First-principles data

compound, space group, case, functional, remark, result, observed
infinite-layer SrCuO2, P4/mmm, strained +2.25% in shear between [110] and [001], HSE06, without LO-TO splitting, highest optical phonon frequency at Γ 511 cm-1, "unstrained SrCuO2 (Cmcm): highest zone-centre phonon 580 cm⁻¹ (single crystal, polarized far-infrared reflectivity fit)"
C40 TaSi2, P6422, -, SevenNet-0 (machine-learned potential), without LO-TO splitting, highest optical phonon frequency at Γ 369 cm-1, -
Zr5TaIr2, P-4m2, -, TM, -, mean atomic volume 19.0 Å³ per atom, -
ScHf2NbO8, I-4, -, HSE06, -, calculated bandgap 4.88 eV, -
scheelite-type ScVO4, I41/a, -, vdW-DF2, -, calculated minimum direct band gap 2.182 eV, "ScVO4 (I41/amd): optical gap 3.49 eV (77 K, lowest band of the luminescence excitation spectrum)"
SrSn5, P6/mmm, -, PBEsol, -, ρ(300 K) 29.0 micro-ohm cm, -
Mg6CdO7, R-3m, -, r²SCAN, -, lowest zone-centre optic mode frequency (negative when imaginary) 79.45 cm-1; direction-averaged lattice contribution to the thermal conductivity at 300 K 15.43 W m-1 K-1; phonon thermal conductivity perpendicular to the c-axis at 300 K 18.94 W m-1 K-1; lattice thermal conductivity in the c direction at 300 K 8.402 W m-1 K-1; average lattice thermal conductivity of the isotopically pure crystal at 300 K 16.37 W m-1 K-1, -
Hf2GaBi3, P-4m2, -4.5% (001) biaxial strain, r²SCAN, -, density of electronic states g(E) within roughly 0.2 eV on either side of the Fermi level 0.349 states/eV per atom; E_strained − E_unstrained 60.84 meV per atom; avg. in-plane stress (+ = tension) -9.831 GPa, -
ordered ZrS1.5Se0.5, Pm, -, r2SCAN+rVV10, -, effective mass of electrons 0.62 m0, -
Cd2SbAsBr2, Pm, -, optB88-vdW, -, calculated bandgap 0.36 eV, -
RbInS2, I4/mcm, -, PET-OMAD-S (machine-learned potential), -, ΔEf -0.94 eV atom⁻¹, -
ordered Mg0.2Zn0.8S0.2Se0.8, R3m, -, r2SCAN+SOC, -, calculated bandgap 1.91 eV, -